| crystal | space group | case | measured | method | remark | result |
|---|---|---|---|---|---|---|
| EuCuTeF | P4/nmm, tetragonal | - | - | DFT-PBEsol | - | a-axis lattice constant 4.145 Å; unit-cell edge length c 8.969 Å; D_calc 7.804 g/cm³; average nearest-neighbor distance ⟨dNN⟩ 2.559 Å |
| IrRhGe4 | P4/mmm, tetragonal | - | - | DFT-r2SCAN | - | a-axis lattice constant 4.163 Å; unit-cell edge length c 5.932 Å; D_calc 9.460 g/cm³; average nearest-neighbor distance ⟨dNN⟩ 2.553 Å |
| InAl3PAs3 | Pmm2, orthorhombic | - | - | DFT-r2SCAN | - | a-axis lattice constant 4.048 Å; lattice parameter b 4.048 Å; unit-cell edge length c 11.47 Å; D_calc 3.990 g/cm³; average nearest-neighbor distance ⟨dNN⟩ 2.456 Å |
| WMo2O8 | P-3m1 | - | - | rev-vdW-DF2 | - | a-axis lattice constant 5.681 Å; unit-cell edge length c 6.127 Å; D_calc 4.885 g/cm³; average nearest-neighbor distance ⟨dNN⟩ 1.799 Å; minimum distance from W to its nearest neighbors 1.942 Å; longest center-to-vertex distance in the W coordination polyhedron 1.942 Å |
| V5Te4 | I4/m, tetragonal | - | - | DFT-PBEsol | - | a-axis lattice constant 9.505 Å; unit-cell edge length c 3.898 Å; D_calc 7.215 g/cm³; average nearest-neighbor distance ⟨dNN⟩ 2.624 Å; minimum distance from Te to its nearest neighbors 2.737 Å; longest center-to-vertex distance in the Te coordination polyhedron 2.806 Å |
| C5FeO5 | C2/c, monoclinic | -2% biaxial strain in the (001) plane | C5FeO5 (C2/c): a = 11.71, b = 6.8, c = 9.28 Å (X-ray diffraction, on the paper's own axes) | HSE06+D3 | - | a-axis lattice constant 11.50 Å; lattice parameter b 6.610 Å; unit-cell edge length c 9.453 Å; D_calc 1.900 g/cm³; average nearest-neighbor distance ⟨dNN⟩ 1.202 Å; minimum distance from Fe to its nearest neighbors 1.781 Å |
| cubic PSN | Fm-3m, cubic | - | - | DFT-HSE06 | - | a-axis lattice constant 8.118 Å; D_calc 8.047 g/cm³; average nearest-neighbor distance ⟨dNN⟩ 2.164 Å |
| C4H9Cl2F3O3PTeSb | P2_1/c, monoclinic | - | - | r2SCAN+D3(BJ) | doubtful: two programs disagree under rVV10 | a-axis lattice constant 11.55 Å; lattice parameter b 10.18 Å |